* Al1 Be1 Fe4 Ti2 in P4/mmm, No. 123: r2SCAN volume 12 A^3/atom
* Ag1 Ge2 Se4 Y1 in Fmm2, No. 42: r2SCAN volume 24 A^3/atom
* Al1 C4 Ru12 Zr3 in Cmmm, No. 65: r2SCAN volume 13 A^3/atom
* TiTe2 in R-3m: r2SCAN+rVV10 volume 28 A^3/atom [measured: TiTe2 (P-3m1): volume = 26.76 Å³/atom (diffraction)]
* B1 N1 Zr4 in Imma, No. 74: r2SCAN volume 18 A^3/atom
* Hf2N2Te in P42/nmc: r2SCAN volume 19 A^3/atom
* Al2 C3 Ti4 in P-3m1, No. 164: r2SCAN volume 13 A^3/atom
* Ge1 La1 Se3 in R-3, No. 148: HSE06+D3 volume 28 A^3/atom
* Li2CaC3 in I4/mmm: r2SCAN volume 11 A^3/atom
* Al1 As4 B1 In2 in I-4, No. 82: HSE06 volume 22 A^3/atom
* C5 Cs9 Pd5 in R-3, No. 148: r2SCAN volume 30 A^3/atom
* N1 Sc1 Zr2 in Cmmm, No. 65: r2SCAN volume 18 A^3/atom
* K2 La1 N1 O11 Th5 in P-3m1, No. 164: HSE06 volume 16 A^3/atom
* In1 O8 V3 in P1, No. 1: r2SCAN+U volume 12 A^3/atom
* HfGa31Sb32 in P-43m: r2SCAN+rVV10 volume 29 A^3/atom
* Li2Si6O13 in P-1: r2SCAN volume 13 A^3/atom
* Ge2 Si1 Sn1 in I-42d, No. 122: PBEsol volume 25 A^3/atom
* BeCN2 in I4122: r2SCAN volume 14 A^3/atom
* Sc2 Se2 Te1 in Fdd2, No. 43: r2SCAN+rVV10 volume 26 A^3/atom
* Cd1 Mg3 S4 in P-43m, No. 215: r2SCAN volume 23 A^3/atom
* Nb1 Re2 Ta2 W4 in I4/mmm, No. 139: r2SCAN volume 16 A^3/atom
* Al1 As1 Se3 Zn3 in C222_1, No. 20: r2SCAN volume 23 A^3/atom
* P4 Si2 W1 in R3m, No. 160: r2SCAN volume 19 A^3/atom
* B4 Hf1 Y1 in P6/mmm, No. 191: r2SCAN volume 11 A^3/atom